orthorhombic NiSi in Pmmn, Co_Si defect, 25% Co doping by DFT (PBEsol) → unit cell dimension a 2.533 angstrom, length of lattice vector b 3.482 angstrom, unit cell dimension c 4.865 angstrom, mean dopant-site bond length (CN = 6) 2.447 angstrom, relative change in volume per atom -5.243 %
orthorhombic Zr5Rh2Pt in Fmmm, Ag_Rh defect, substitution level 1/8 by DFT (r2SCAN) → unit cell dimension a 9.271 angstrom, length of lattice vector b 9.919 angstrom, unit cell dimension c 13.86 angstrom, mean dopant-site bond length (CN = 9) 2.879 angstrom, relative change in volume per atom 0.869 %
GaAl2N3, (010) thin film, approx. thickness: 14 Å, orientation: {110} (parent cubic basis) by DFT (PBEsol) → unit cell dimension a 5.410 angstrom, length of lattice vector b 6.245 angstrom, mean NN distance 1.873 angstrom, thickness t measured between outermost atomic centres 12.47 angstrom
orthorhombic ZnSiO3 in Pnc2, Ga_Zn defect, substitution level 1/8 by DFT (PBEsol) → unit cell dimension a 4.997 angstrom, length of lattice vector b 7.221 angstrom, unit cell dimension c 4.872 angstrom, mean dopant-site bond length (CN = 6) 2.161 angstrom, relative change in volume per atom 1.261 %
tetragonal Sr2MgIr4Sn3 in P-4m2, Al_Sn defect (5-fold site), 8.33% Al doping by DFT (r2SCAN) → unit cell dimension a 4.426 angstrom, unit cell dimension c 11.04 angstrom, mean dopant-site bond length (CN = 5) 2.495 angstrom, relative change in volume per atom -0.884 %
β-NbPt3 by DFT (r2SCAN) → unit cell dimension a 4.896 angstrom, length of lattice vector b 5.568 angstrom, unit cell dimension c 9.343 angstrom; vs experiment: b = 5.537 Å (on the paper's own axes)
monoclinic Y2PdGa2 in C2/m, Zn_Ga defect (4-fold site), 12.5% Zn doping by DFT (r2SCAN) → unit cell dimension a 10.64 angstrom, length of lattice vector b 4.303 angstrom, unit cell dimension c 10.53 angstrom, mean dopant-site bond length (CN = 4) 2.638 angstrom, relative change in volume per atom -0.130 %
tetragonal Hf4CoBi2 in I4/mcm by DFT (r2SCAN) → unit cell dimension a 11.02 angstrom, unit cell dimension c 5.155 angstrom, density 12.64 g/cm³, mean NN distance 2.758 angstrom, minimum nearest-neighbour distance 2.577 angstrom
tetragonal VMoPd4 in P4/mmm by DFT (r2SCAN) → unit cell dimension a 2.730 angstrom, unit cell dimension c 11.78 angstrom, density 10.83 g/cm³, mean NN distance 2.694 angstrom, mean bond length at the Mo site for 12-fold coordination 2.743 angstrom
Ti3Ni4 in R-3, Lu substituting for Ti, 1 in 12 by DFT (r2SCAN) → unit cell dimension a 11.27 angstrom, unit cell dimension c 5.035 angstrom, mean dopant-site bond length (CN = 10) 2.754 angstrom, relative change in volume per atom 2.298 %
Fe7Co in P4/mmm by DFT (PBEsol) → unit cell dimension a 3.955 angstrom, unit cell dimension c 5.597 angstrom
triclinic Na2Ba2UO2S4 in P-1, Cd_Na defect, 16.7% Cd doping by DFT (PBEsol) → unit cell dimension a 6.394 angstrom, length of lattice vector b 6.666 angstrom, unit cell dimension c 6.698 angstrom, average distance from the dopant site to its nearest neighbor 2.581 angstrom, relative change in volume per atom 0.123 %
triclinic Fe5Pt4Ni4 in P-1 by DFT (PBEsol) → unit cell dimension a 3.614 angstrom, length of lattice vector b 6.919 angstrom, unit cell dimension c 6.919 angstrom
cubic VWMoMn in F-43m, Ti_V defect, substitution level 1/8 by DFT (r2SCAN) (remark: doubtful: the cells may be in different spin or electronic states, so their differences needn't come from the stated change) → unit cell dimension a 6.128 angstrom, mean dopant-site bond length (CN = 8) 2.673 angstrom, relative change in volume per atom 4.446 %
cubic Mn2FeSn in F-43m by DFT (r2SCAN) → unit cell dimension a 6.202 angstrom, density 7.918 g/cm³, mean NN distance 2.686 angstrom, minimum nearest-neighbour distance 2.686 angstrom
rhombohedral K4PtP2 in R-3m, Sr_K defect (6-fold site), substitution level 1/16 by DFT (r2SCAN) → unit cell dimension a 5.482 angstrom, unit cell dimension c 26.91 angstrom, mean dopant-site bond length (CN = 6) 3.206 angstrom, relative change in volume per atom -1.012 %
antifluorite Li6CoO4, S_O defect, substitution level 1/16 by hybrid DFT (HSE06) → unit cell dimension a 6.593 angstrom, unit cell dimension c 4.685 angstrom, mean dopant-site bond length (CN = 7) 2.270 angstrom, relative change in volume per atom 4.538 %
CaF2 in Fm-3m, O substituting for F, 3.12% O by DFT (r2SCAN) → unit cell dimension a 5.445 angstrom, mean dopant-site bond length (CN = 4) 2.382 angstrom, relative change in volume per atom 0.313 %
monoclinic Y8Ru12SiGe19 in C2 by DFT (r2SCAN) → unit cell dimension a 13.65 angstrom, length of lattice vector b 9.827 angstrom, unit cell dimension c 11.48 angstrom
cubic Nb3Ru in Fm-3m, Mo_Nb defect (next to 8 Nb), substitution level 1/24 by DFT (r2SCAN) → unit cell dimension a 6.424 angstrom, mean dopant-site bond length (CN = 8) 2.764 angstrom, relative change in volume per atom -0.314 %
cubic Mn2CoGa in F-43m, Ge_Ga defect, substitution level 1/8 by DFT (r2SCAN) → unit cell dimension a 5.899 angstrom, mean dopant-site bond length (CN = 8) 2.543 angstrom, relative change in volume per atom 0.336 %
trigonal TaSnS3Se in P3m1 by r2SCAN+D3(BJ) → unit cell dimension a 3.549 angstrom, unit cell dimension c 12.00 angstrom
cubic NiAu7 in Fm-3m, In_Au defect (next to 10 Au and 2 Ni), substitution level 1/28 by DFT (r2SCAN) → unit cell dimension a 8.135 angstrom, mean dopant-site bond length (CN = 12) 2.876 angstrom, relative change in volume per atom 0.673 %
tetragonal Hf2Cu2Ga in P4/mbm, Li_Ga defect, substitution level 1/6 by DFT (r2SCAN) → unit cell dimension a 6.554 angstrom, unit cell dimension c 3.829 angstrom, mean dopant-site bond length (CN = 4) 2.560 angstrom, relative change in volume per atom 0.329 %
orthorhombic Ni2CuAgIn2 in Amm2 by DFT (r2SCAN) → unit cell dimension a 4.236 angstrom, length of lattice vector b 5.468 angstrom, unit cell dimension c 8.973 angstrom, density 8.284 g/cm³, mean NN distance 2.534 angstrom, mean bond length at the In site for 6-fold coordination 2.646 angstrom
δ-GaSe in P63mc, Al substituting for Ga (site 2 of 4), 1 in 24 by r2SCAN+D3(BJ) → unit cell dimension a 3.754 angstrom, unit cell dimension c 32.22 angstrom, mean dopant-site bond length (CN = 4) 2.437 angstrom, relative change in volume per atom 0.049 %
orthorhombic SrHgSn in Cmc2_1 by DFT (PBEsol) → unit cell dimension a 4.918 angstrom, length of lattice vector b 8.517 angstrom, unit cell dimension c 8.004 angstrom
Ca3Rh8In in R3m by DFT (r2SCAN) → unit cell dimension a 5.267 angstrom, unit cell dimension c 25.81 angstrom
cubic W in Pm-3n, Pd_W defect (12-fold site), substitution level 1/32 by DFT (r2SCAN) → unit cell dimension a 5.047 angstrom, mean dopant-site bond length (CN = 12) 2.826 angstrom, relative change in volume per atom -0.432 %
tetragonal La6Sn3O2 in I4/mmm by DFT (r2SCAN) → unit cell dimension a 4.926 angstrom, unit cell dimension c 26.54 angstrom, density 6.300 g/cm³, mean NN distance 2.723 angstrom, minimum nearest-neighbour distance 2.438 angstrom
tetragonal Cu2CoGeS4 in I-42m, Al_Ge defect, substitution level 1/4 by DFT (r2SCAN) (remark: not the ground state) → unit cell dimension a 5.238 angstrom, unit cell dimension c 10.56 angstrom, mean dopant-site bond length (CN = 4) 2.263 angstrom, relative change in volume per atom -0.210 %
infinite-layer SrCuO2 in P4/mmm, Mo_Sr defect, substitution level 1/8 by DFT (r2SCAN) → unit cell dimension a 3.915 angstrom, unit cell dimension c 3.331 angstrom, mean dopant-site bond length (CN = 8) 2.240 angstrom, relative change in volume per atom -2.924 %